DFT results

orthorhombic MoB (biaxial ε∥ = -1.6%, (001) plane) was studied in rev-vdW-DF2, where its N(E) within ~0.2 eV of EF equals 0.430 states/eV per atom, its mean Fermi speed equals 6.012 10⁵ m/s, its energy relative to the unstrained structure equals 10.33 meV/atom and its direction-averaged in-plane stress σip (positive for tension) equals -10.07 GPa.
Within EAM (force field), Ag (biaxial ε∥ = -0.75%, (110) plane) is found to have an average volume per atom of 17.0 Å^3/atom. Measurements on unstrained Ag (Fm-3m) find a volume of 16.87 Å³/atom (diffraction).
Within PBEsol, Al2Se5 [I4/m] (+2% uniaxial strain along [100]) is found to have an energy relative to the unstrained structure of 1.547 meV/atom and a uniaxial normal stress (compression negative) of 1.016 GPa.
Ir7Sn [Fm-3m] was studied in LDA, where its enthalpy of formation equals 0.03 eV atom⁻¹.
CsAuZnTe2 [Cmme] was studied in r2SCAN (remark: without LO-TO splitting), where its ω_max(Γ) equals 190 cm^-1.
Within PBEsol, In3Al3Sb2As4 [P3m1] (biaxial ε∥ = -1%, (11-20) plane) is found to have a lowest zone-centre optic mode frequency (negative when imaginary) of 28.11 cm^-1.
Within PBEsol+D3, CsAgMgTe2 [I-4m2] (+3% uniaxial strain along [100], other dimensions held) is found to have a calculated E_gap of 1.61 eV.
NaHg2AlS4 [I-42m] was studied in PBEsol, where its Debye temperature derived from elastic moduli equals 198.7 K.
Mg2CdSc6In3 [C2/m] (biaxial ε∥ = +1.2%, (100) plane) was studied in PET-MAD-S 1.6 (machine-learned potential), where its average volume per atom equals 22.7 Å^3/atom.
Within SG4, Sr2ThLi2S5 [C2/m] is found to have an enthalpy of formation of -1.80 eV atom⁻¹.
Mg3Sb2 [P-3m1] (under uniaxial strain of +1% in the [0001] direction) was studied in r2SCAN (remark: doubtful), where its lattice thermal conductivity in the c direction at 300 K equals 1.476 W m⁻¹ K⁻¹. Experiment gives Mg3Sb2 (P-3m1) a thermal conductivity of 1.4 W/(m K) (300 K, lattice part, p-type, approximate).
Within HSE06, TaMo7 [P4/mmm] is found to have a bulk modulus B0 of 279 GPa.
Within HSEsol, BaCd2S3 [Immm] is found to have a calculated smallest direct gap of 1.807 eV.
Within WC, HfWTiN3 [P-3m1] is found to have a N(E) within ~0.4 eV of EF of 0.456 states/eV per atom.
Within MS1, CsRbBi2S4 [C2] (remark: doubtful: it includes the strain energy of another functional's geometry) is found to have an enthalpy of formation of -0.76 eV atom⁻¹.
Au2GeS3 [Cc] was studied in optB88-vdW, where its hole eff. mass (directional harmonic avg.) equals 0.401 m0.
Cd5PbSe4Te2 [P3m1] was studied in r2SCAN, where its average volume per atom equals 32.6 Å^3/atom.
CaNiRuGe2 [I-4m2] was studied in HSE06, where its N(E) within ~0.4 eV of EF equals 0.267 states/eV per atom.
Cd2Hg2ZnS5 [I-4m2] (biaxially strained by -1.5% in the (001) plane, cell otherwise fixed) was studied in Stillinger-Weber (force field) (remark: without LO-TO splitting), where its ω_max(Γ) equals 447 cm^-1.
Ba2ZnO2Cl2 [C2/m] was studied in r2SCAN, where its average volume per atom equals 23.3 Å^3/atom.
Ga2BAlN3P [Pm] was studied in r2SCAN, where its average volume per atom equals 11.4 Å^3/atom.
Within HISS, Sr2Cr3As2O2 [I-4m2] (8 GPa) is found to have a N(E) within ~0.2 eV of EF of 0.178 states/eV per atom, a spin polarisation in the vicinity of the Fermi level of 1.22 % and a maximum local spin moment of 3.773 μB. Experimentally, Sr2Cr3As2O2 (I4/mmm) at ambient pressure has an ordered moment of 2.68 μB (for Cr, neutron powder diffraction).
Within PET-OMat-S (machine-learned potential), NaAlAsH [P6_3mc] (remark: without LO-TO splitting) is found to have an ω_max(Γ) of 1618 cm^-1.
Within SevenNet-0 (machine-learned potential), AgInGa4TeS3Se4 [Cm] is found to have a bulk modulus B0 of 31 GPa.